DFT results

YGaAl4N6 in Cm (+1% biaxial strain in the (001) plane) was studied in rev-vdW-DF2, where its mean electron mass equals 0.29 m_e.
Mn3Zn2Al in P4/mmm was studied in DFT-PBE, where its lattice constant a equals 2.749 Å, its lattice constant c equals 10.68 Å, its density equals 6.635 g/cm³ and its mean distance to the nearest neighbour equals 2.631 Å.
Within PET-MAD-S 1.6 (machine-learned potential), YSc$_{5}$N$_{6}$ in #47 (-0.8% (001) biaxial strain) is found to have a volume of 11.7 Å³/atom.
dhcp La in P63/mmc (started as P63/mmc) was studied in PET-OMAD-S (machine-learned potential) (remark: doubtful: it relaxed to a cell whose proportions differ from the given one's by over 8%), where its energy relative to the bcc structure equals -49.94 meV/atom.
Within DFT-PBEsol, Fe$_{2}$InO$_{4}$ in #166 (non-spin-polarized) is found to have a volume of 10.7 Å³/atom.
Within rigid-ion Morse (force field), GeSi3O8 in Cmmm (+3% biaxial strain in the (001) plane) is found to have an energy relative to the unstrained cell of 18.04 meV/atom and a mean in-plane stress, positive in tension of 10.25 GPa.
Within DFT-PBEsol, Al$_{3}$Ta$_{3}$N$_{8}$ in #6 (+0.75% (001) biaxial strain) is found to have a lattice constant a of 7.953 Å, a lattice constant b of 3.329 Å, a lattice constant c of 7.942 Å, a density of 6.525 g/cm³, a mean distance to the nearest neighbour of 1.902 Å and a shortest distance from N to its first shell of neighbours of 1.847 Å.
Within MACE-MPA-0 (machine-learned potential), MgCd$_{2}$Sn$_{3}$O$_{6}$ in #156 is found to have a volume of 17.0 Å³/atom.
CoAgAl$_{2}$ in #156 was studied in DFT-PBEsol, where its net moment equals 0.29 μB/atom.
TiTaRuCo$_{5}$ in #25 (-1% (100) biaxial strain) was studied in DFT-PBEsol, where its density of states within about 0.2 eV of the Fermi level equals 1.165 states/eV per atom, its energy relative to the unstrained cell equals 3.070 meV/atom and its mean in-plane stress, positive in tension equals -3.883 GPa.
Within PET-MAD-S 1.6 (machine-learned potential), PdAu in #166 ((10$\bar{1}$0)-plane biaxial strain: +3.6%, cell clamped out of plane) is found to have an energy relative to the unstrained cell of 36.73 meV/atom and a mean in-plane stress, positive in tension of 9.199 GPa.
Within DFT-PBEsol, tetragonal HfO$_{2}$ (+2% (001) biaxial strain) is found to have a calculated band gap of 4.19 eV. When unstrained HfO2 (monoclinic, P21/c) is measured, the band gap is 5.7 eV.
MgScAlO$_{4}$ in #160 (uniaxial strain ∥ [11$\bar{2}$0]: -1.6%) was studied in DFT-PBE, where its volume equals 11.1 Å³/atom.
Within PET-OMat-S (machine-learned potential), ordered AlP$_{0.25}$As$_{0.75}$ in #38 is found to have an energy of formation of -0.51 eV/atom.
V in Im-3m (at 10 GPa) was studied in r2SCAN+rVV10, where its volume equals 12.6 Å³/atom. Experimentally, V (Im-3m) at ambient pressure has a volume of 13.72 Å³/atom (diffraction).
Pb$_{2}$TiRuO$_{6}$ in #25 (-0.8% (001) biaxial strain) was studied in MACE-MPA-0 (machine-learned potential), where its energy relative to the unstrained cell equals 0.987 meV/atom and its mean in-plane stress, positive in tension equals -1.576 GPa.
Within DFT-PBE, BiSbO4 in Cmmm (at 12 GPa) is found to have a lattice constant a of 7.048 Å, a lattice constant b of 7.183 Å, a lattice constant c of 3.257 Å, a density of 7.950 g/cm³, a mean distance to the nearest neighbour of 2.036 Å and a shortest distance from O to its first shell of neighbours of 1.935 Å.
Within SevenNet-l3i5+D3(BJ) (machine-learned potential), zinc-blende HfC in F-43m (+2.4% uniaxial strain along [111], other dimensions held) is found to have a lowest optical phonon at the zone centre (negative if imaginary) of 463.2 cm⁻¹.
NaAlSi in #129 was studied in DFT-r2SCAN (remark: without LO-TO splitting), where its top optical phonon equals 414 cm-1.
ordered GeS$_{0.5}$Se$_{0.5}$ in #31 was studied in rev-vdW-DF2, where its lowest optical phonon at the zone centre (negative if imaginary) equals 35.25 cm⁻¹.
Within DFT-PBEsol, ordered Ga$_{0.5}$Al$_{0.5}$As$_{0.5}$Sb$_{0.5}$ in #156 (remark: without LO-TO splitting) is found to have a top optical phonon of 353 cm-1.
Within MACE-MPA-0 (machine-learned potential), Hf2TiC2N in P-3m1 is found to have a lowest optical phonon at the zone centre (negative if imaginary) of 92.01 cm⁻¹.
Nb$_{2}$SnO$_{6}$ in #164 was studied in rSCAN, where its calculated band gap equals 1.15 eV. As measured, Nb2SnO6 (C2/c) has a band gap of 2.4 eV.
ScGaN2 in C2/m (on the lattice of ScInN2) was studied in DFT-PBEsol, where its mean distance to the nearest neighbour equals 2.123 Å and its mean distance from the Ga site to its 6 nearest neighbours equals 2.278 Å.
Within rev-vdW-DF2, Ti$_{7}$SiC$_{8}$ in #156 is found to have a volume of 11.8 Å³/atom.
Within DFT-PBEsol, BaNbPt$_{4}$ in #216 is found to have a density of states within about 0.2 eV of the Fermi level of 1.154 states/eV per atom.
SnSbCl in #156 was studied in rVV10, where its volume equals 31.5 Å³/atom.
ordered GaP$_{0.2}$As$_{0.4}$Sb$_{0.4}$ in #160 was studied in DFT-r2SCAN, where its volume equals 24.6 Å³/atom.
Within PW91, Fe$_{3}$Co$_{4}$Ni in #38 is found to have a density of states within about 0.2 eV of the Fermi level of 1.000 states/eV per atom, a spin polarisation near the Fermi level of -50.61 % and a largest spin moment on one atom of 2.490 μB.
Within DFT-PBE, Ge$_{2}$PbSiN$_{4}$ in #82 (remark: doubtful: it includes the strain energy of another functional's geometry) is found to have an energy of formation of 0.09 eV/atom.
GeZnO$_{2}$ in #99 was studied in r2SCAN+rVV10 (remark: doubtful), where its lattice constant c equals 4.182 Å.
Within DFT-PBEsol, Ni$_{4}$AgCuSb$_{2}$ in #6 is found to have a mean distance from the Sb site to its 12 nearest neighbours of 2.722 Å.